| crystal | symmetry | case | functional | remark | calculated band gap [eV] | experimental value |
|---|---|---|---|---|---|---|
| LiNaSO | P3m1 | - | PBEsol+D3 | - | 0.00 | - |
| ordered Ga$_{0.5}$Al$_{0.5}$N | Pm | (010) biaxial strain, ε$_∥$ = +2.4%, ε$_⊥$ = 0 | revPBE+D3(BJ) | - | 2.58 | - |
| pyrophanite (TiMnO$_3$) | - | ε$_{biax}$ = -3% in the (0001) plane | HSE06 | - | 2.83 | - |
| GaFe | Pm$\bar{3}$m | fixed RuGa cell | LDA | - | 0.00 | - |
| ordered Mg$_{0.875}$Zn$_{0.125}$O | P2/m | - | GGA-PBE | - | 3.61 | - |
| TaTi$_3$ZrN$_5$ | I4mm | - | HSE06 | - | 0.00 | - |
| V$_2$LaLiO$_7$ | I$\bar{4}$m2 | - | GW (G0W0@PBE) | - | 1.69 | - |
| KSrHfBiO6 | F-43m | +1.5% biaxial strain in the (001) plane | HSE06@PBE | - | 3.07 | - |
| NaSi$_2$N$_3$ | Cmc2$_1$ | -2.4% strain applied along the [010] axis | HSE06 | - | 5.83 | - |
| AuSbO$_2$ | P4mm | - | LDA (VWN) | doubtful: the gap is so narrow that the bands may be crossed or inverted | 0.04 | - |
| ordered Mg$_{0.5}$Zn$_{0.5}$Se | P3m1 | - | HSE06@PBE | - | 2.55 | - |
| orthorhombic ZnSiN$_2$ | - | ε$_{biax}$ = +1.6% in the (010) plane | HSE06@PBE | - | 4.70 | - |
| Sn$_2$LaKO$_6$ | I$\bar{4}$2m | - | GGA-PBE | - | 1.56 | - |
| Ga$_3$ScO$_6$ | Cm | ε$_{biax}$ = +3% in the (001) plane | mBJ | - | 4.46 | - |
| ordered InSe$_{0.5}$S$_{0.5}$ | P$\bar{6}$m2 | - | HSE06@PBE | - | 1.16 | - |
| WMoS4 | Pm | - | HSE06 | - | 0.00 | WMoS4 (alloy, P63/mmc): band gap = 1.4 eV (photoluminescence at ambient conditions) |
| SnS | - | freestanding sheet, biaxial in-plane strain ε = +0.75% | r²SCAN | doubtful: it relaxed to a cell whose proportions differ from the given one's by over 8% | 1.97 | - |
| α-Si$_3$N$_4$ | - | - | HSE06@PBE | - | 6.10 | optical gap = 5.6 eV (powder, diffuse reflectance edge) |
| Nb$_4$Te$_3$SSe$_4$ | - | freestanding sheet, uniaxial strain of +1.6% parallel to the shortest primitive vector | GGA-PBEsol | - | 0.00 | - |
| NbTiC$_2$ | Fd$\bar{3}$m | - | GGA-PBEsol | - | 0.00 | - |
| PdRuSi$_4$ | R$\bar{3}$m | - | GGA-PBE | - | 0.00 | - |
| PtK$_2$C$_2$ | P$\bar{3}$m1 | - | LDA | - | 0.88 | - |
| Sn$_2$Ba$_3$ | P4$_3$2$_1$2 | - | GGA-PBEsol | - | 0.52 | - |
| zinc-blende AlAs | F-43m | -3% biaxial strain in the (001) plane, other dimensions held | GW (G0W0@LDA) | - | 1.73 | unstrained AlAs (F-43m): band gap = 2.16 eV (298 K) |